| Formula | Symmetry | System | Method | Remark | Top optical phonon [cm-1] | lab value |
|---|---|---|---|---|---|---|
| Ba₂RuNbO₆ | #123 | - | MACE-MPA-0 (machine-learned potential) | without LO-TO splitting | 568 | - |
| hcp Li | P63/mmc | -2% uniaxial strain along [11-20] | optB88-vdW | without LO-TO splitting | 319 | - |
| LuBi2FeO6 | R3 | - | PET-OMat-S (machine-learned potential) | without LO-TO splitting | 621 | - |
| MgTl₂N₂ | #166 | - | MACE-MPA-0 (machine-learned potential) | without LO-TO splitting | 448 | - |
| Hg₇Se₂Te₅ | #160 | - | PET-OMat-S (machine-learned potential) | without LO-TO splitting | 151 | - |
| rock-salt SnP | #225 | - | PBE+D3(BJ) | without LO-TO splitting | 141 | - |
| InGaP₂ | #156 | - | PET-OMat-S (machine-learned potential) | without LO-TO splitting | 340 | InGaP2 (alloy, F-43m): highest zone-centre phonon 372 cm⁻¹ (infrared transmission) |
| Cd2SeTe | P3m1 | at 4 GPa | DFT-PBEsol | without LO-TO splitting | 207 | - |
| Sc₂La | #227 | - | PET-OMAD-S (machine-learned potential) | without LO-TO splitting | 148 | - |
| Ge₅Si | #189 | - | MACE-MPA-0 (machine-learned potential) | without LO-TO splitting | 392 | - |
| GaBNSb | #187 | - | DFT (LDA) | without LO-TO splitting | 911 | - |
| WS₂ | - | sheet | PET-OMAD-S (machine-learned potential) | without LO-TO splitting | 429 | - |